compound, symmetry, system, method, result, measured
ZnBaO₂, P3₁21, -, HSE06, volume 16.8 Å³/atom, volume = 17.00 Å³/atom (diffraction)
MnLi₂F₄, I4/mmm, -, r2SCAN+U, formation energy -3.00 eV/atom, -
Fe₄BaKAs₄, Cmmm, -, r2SCAN, density 5.44 g/cm³; energy above competing phases 4 meV/atom; cohesive energy 3.84 eV/atom; states at Fermi level 0.40 per eV per atom, -
ordered MoTe₁.₄Se₀.₆, R3m, -, r2SCAN+rVV10, computed band gap 0.00 eV, -
CaLiC₂N, Cm, nonmagnetic calculation, r2SCAN, volume 12.5 Å³/atom, -
defect chalcopyrite Ga₂MgSe₄, -, -, rev-vdW-DF2, density 4.46 g/cm³; energy above competing phases -7 meV/atom, -
GaVO4, I-4, -, PBE, formation energy -2.15 eV/atom, -
La2NiWO6, P21/c, -, r2SCAN, net magnetic moment 0.00 μB/atom, -
Zr6SnBAs, P-6, -, r2SCAN, density 7.01 g/cm³; energy above competing phases 20 meV/atom; cohesive energy 5.88 eV/atom; states at Fermi level 0.35 per eV per atom, -
AuLaAs₂, P2₁/m, -, r2SCAN, formation energy -0.84 eV/atom, -
Mn₃K₄F₁₁, P4mm, -, r2SCAN+U, density 3.06 g/cm³; energy above competing phases 45 meV/atom, -
alpha-Ti, P63/mmc, -, r2SCAN, density 4.59 g/cm³; cohesive energy 4.67 eV/atom; states at Fermi level 0.811 per eV per atom, "density = 4.55 g/cm³ (given as specific gravity), cohesive energy = 4.87 eV per atom (heat of atomization)"
AlSc₂Si₂, C2/c, -, r2SCAN, density 3.30 g/cm³; energy above competing phases 29 meV/atom; cohesive energy 4.91 eV/atom; states at Fermi level 0.50 per eV per atom, -
BiMgCs, P4/nmm, -, HSEsol, volume 37.2 Å³/atom, -
GaSi₂Se, P3̄m1, -, PBE, formation energy -0.29 eV/atom, -
LiCaBi, P4/nmm, -, HSE06 with spin-orbit coupling, excess of the least direct gap over the band gap by HSE06 with spin-orbit coupling 0.06 eV; narrowing of HSE06's band gap by spin-orbit coupling 0.64 eV, -